Benchmark for MnF3 (C2/c)

Density
- expt.: 3.701 g/cm³ (monoclinic, VF3 type, powder, 291 K, X-ray diffraction)
- calculated, r2SCAN+U+rVV10: 3.87 g/cm³
- calculated, r2SCAN+rVV10: 3.84 g/cm³
- calculated, PBE+U: 3.34 g/cm³
- calculated, r2SCAN+U: 3.67 g/cm³
- calculated, HSE06: 3.41 g/cm³
- calculated, HSE06+D3: 3.7 g/cm³

Volume
- expt.: 12.55 Å³/atom (diffraction)
- calculated, PBE+U: 13.92 Å³/atom
- calculated, HSE06: 13.63 Å³/atom
- calculated, r2SCAN+U+rVV10: 12.01 Å³/atom
- calculated, r2SCAN+U: 12.65 Å³/atom
- calculated, r2SCAN+rVV10: 12.09 Å³/atom
- calculated, HSE06+D3: 12.55 Å³/atom